Computed values

formula & symmetry & case & method & calculated bandgap [eV] & measured \\
\hline
monoclinic AgCuMn$_2$As$_2$ & No. 6 & -1.5% uniaxial strain along [100] & DFT (PBE) & 0.00 & - \\
tetragonal Ga$_2$ZnS$_4$ & I$\bar{4}$ & keeping the ZnGa$_2$Se$_4$ lattice & HSE06@PBE & 2.92 & - \\
La2FeO4 & I4/mmm & - & DFT-LDA & 0.00 & - \\
CdIn2Se4 & P-42m & -1.2% uniaxial strain along [100] & DFT (PBEsol) & 0.87 & unstrained CdIn2Se4 (α, P-42m): band gap = 1.51 eV (indirect, absorption edge) \\
trigonal AlGa$_3$P$_4$ & P3m1 & keeping the Ga$_3$AlAs$_4$ lattice & r2SCAN meta-GGA & 1.22 & - \\
4H-ZnS & - & - & WC & 1.85 & band gap = 3.85 eV (4H) \\
Li2BiNbSe6 & P4/m & - & DFT-LDA & 0.00 & - \\
Ni3Cu3Sn2 & R3m & at 1.5 GPa & DFT (PBEsol) & 0.00 & - \\
orthorhombic GaLi$_2$ & Cmcm & ε$_{biax}$ = +0.5% in the (010) plane & r2SCAN meta-GGA & 0.00 & - \\
monoclinic PtSnS$_4$ & P2/m & - & HSE06@PBE & 1.29 & - \\
hexagonal ScN & P6$_3$/mmc & - & DFT (PBEsol) & 0.30 & ScN (rock salt, Fm-3m): band gap = 1.2 eV (ARPES) \\
NaBiZr2O6 & P4/mmm & - & HSE06@PBE & 3.34 & - \\
monoclinic NbLi$_6$AsO$_8$ & P2 & +3% axial strain along [010] at fixed cross-section & PBE0@PBE & 5.84 & - \\
K2TaVO6 & Amm2 & - & HSE06 hybrid DFT & 3.34 & - \\
RbAlH4 & I-4m2 & - & B3LYP & 5.62 & - \\
rock-salt CaTe & Fm$\bar{3}$m & - & DFT-LDA & 1.23 & optical gap = 4.1 eV \\
hexagonal Ni$_2$Ge & P6$_3$/mmc & at a pressure of 9 GPa & DFT (PBEsol) & 0.00 & - \\
orthorhombic SnZrO$_4$ & Cmmm & - & r2SCAN meta-GGA & 2.86 & - \\
hexagonal Ba$_3$BPO$_3$ & P6$_3$/mmc & ε$_{biax}$ = -1% in the (0001) plane & DFT (PBEsol) & 1.32 & - \\
tetragonal Al$_4$CuRh & I422 & +2% axial strain along [110] at fixed cross-section & DFT (PBE) & 0.00 & - \\
CrSe2O6 & P21/c & - & DFT (PBE) & 0.00 & - \\
cubic Hf$_2$LaNaO$_6$ & Fm$\bar{3}$m & - & r2SCAN meta-GGA & 3.25 & - \\
tetragonal BaCaHf$_2$O$_6$ & No. 123 & - & r2SCAN meta-GGA & 4.21 & - \\
orthorhombic NbBiO$_4$ & Cmmm & - & DFT (PBE) & 1.52 & NbBiO4 (phase not stated): band gap = 2.6 eV \\